DFT results

Within r2SCAN, Cd2CaAs2 [P-3m1] (remark: without LO-TO splitting) is found to have a top zone-centre optical mode of 188 cm^-1.

Within r2SCAN, BeCdSe2 [I-42d] (remark: without LO-TO splitting) is found to have a top zone-centre optical mode of 488 cm^-1.

ZnLiNa3TeO6 [C2] was studied in r2SCAN (remark: without LO-TO splitting), where its top zone-centre optical mode equals 655 cm^-1.

Within r²SCAN+rVV10, Ag3LaSe3 [R-3] (remark: without LO-TO splitting) is found to have a top zone-centre optical mode of 178 cm^-1.

Ti2CuO5 [C2/c] was studied in r2SCAN (remark: without LO-TO splitting), where its top zone-centre optical mode equals 796 cm^-1.

Hg2MgSe3 [Imm2] was studied in r²SCAN+rVV10 (remark: without LO-TO splitting), where its top zone-centre optical mode equals 288 cm^-1.

CsH5P2O6 [C2/c] was studied in r2SCAN (remark: has imaginary modes; without LO-TO splitting), where its top zone-centre optical mode equals 2797 cm^-1.

Within r²SCAN+rVV10, S4I2O15 [P1] (remark: without LO-TO splitting) is found to have a top zone-centre optical mode of 1433 cm^-1.

Within r²SCAN+rVV10, PdCs2I6 [I4/mmm] (remark: has imaginary modes; without LO-TO splitting) is found to have a top zone-centre optical mode of 207 cm^-1.

Within r²SCAN+rVV10, BaGeSiS4 [P21/m] (remark: without LO-TO splitting) is found to have a top zone-centre optical mode of 560 cm^-1.

Within r2SCAN, K2AgF4 [Cmce] (remark: has imaginary modes; without LO-TO splitting) is found to have a top zone-centre optical mode of 418 cm^-1.

PdRb2P2 [Cmcm] was studied in r²SCAN+rVV10 (remark: without LO-TO splitting), where its top zone-centre optical mode equals 503 cm^-1.

SrSc2Se4 [Cmcm] was studied in r²SCAN+rVV10 (remark: without LO-TO splitting), where its top zone-centre optical mode equals 293 cm^-1.

MoCaO3 [C2/c] was studied in r²SCAN+U (remark: has imaginary modes; without LO-TO splitting), where its top zone-centre optical mode equals 744 cm^-1.

Within r²SCAN+rVV10, TaOI2 [C2/m] (remark: without LO-TO splitting) is found to have a top zone-centre optical mode of 401 cm^-1.

GaCuBaF6 [C2] was studied in r2SCAN (remark: has imaginary modes; without LO-TO splitting), where its top zone-centre optical mode equals 537 cm^-1.

VFe2Se4 [C2/m] was studied in r²SCAN+rVV10 (remark: has imaginary modes; without LO-TO splitting), where its top zone-centre optical mode equals 247 cm^-1.

Within r²SCAN+rVV10, Cd2GeSiAs4 [I-4] (remark: without LO-TO splitting) is found to have a top zone-centre optical mode of 381 cm^-1.

Within r2SCAN, NiMoP2 [P63/mmc] (remark: without LO-TO splitting) is found to have a top zone-centre optical mode of 393 cm^-1.

Within r2SCAN, Ti6Ge5 [Ibam] (remark: without LO-TO splitting) is found to have a top zone-centre optical mode of 379 cm^-1.

(VO)2P2O7 [Pbcn] was studied in r²SCAN+U (remark: without LO-TO splitting), where its top zone-centre optical mode equals 1227 cm^-1.

Within r²SCAN+U, Fe2C2N3H3F5 [C2/c] (remark: without LO-TO splitting) is found to have a top zone-centre optical mode of 3425 cm^-1.

Within r2SCAN, Rb2TiSi6O15 [Cc] (remark: without LO-TO splitting) is found to have a top zone-centre optical mode of 1237 cm^-1.

Within r²SCAN+rVV10, 2H-SnS2 [P-3m1] (remark: without LO-TO splitting) is found to have a top zone-centre optical mode of 344 cm^-1. As measured, it has a highest zone-centre phonon of 339 cm⁻¹ (single crystal, room-temperature far-infrared reflectivity).

Within r²SCAN+rVV10, Bi2Ge3Se6 [R3m] (remark: without LO-TO splitting) is found to have a top zone-centre optical mode of 227 cm^-1.

TaInCaO5 [C2/c] was studied in r2SCAN (remark: has imaginary modes; without LO-TO splitting), where its top zone-centre optical mode equals 887 cm^-1.

TmNiBi [F-43m] was studied in r2SCAN (remark: without LO-TO splitting), where its top zone-centre optical mode equals 172 cm^-1.

Within r2SCAN, KV5Se8 [Cm] (remark: without LO-TO splitting) is found to have a top zone-centre optical mode of 307 cm^-1.

TeSe2O6 [R3] was studied in r²SCAN+rVV10 (remark: has imaginary modes; without LO-TO splitting), where its top zone-centre optical mode equals 803 cm^-1.

Within r²SCAN+U, MoCaSiO5 [C2/c] (remark: without LO-TO splitting) is found to have a top zone-centre optical mode of 923 cm^-1.

Within r²SCAN+U, double perovskite FeMn2SbO6 (remark: without LO-TO splitting) is found to have a top zone-centre optical mode of 707 cm^-1.

Ga4SrO7 [C2/c] was studied in r2SCAN (remark: without LO-TO splitting), where its top zone-centre optical mode equals 828 cm^-1.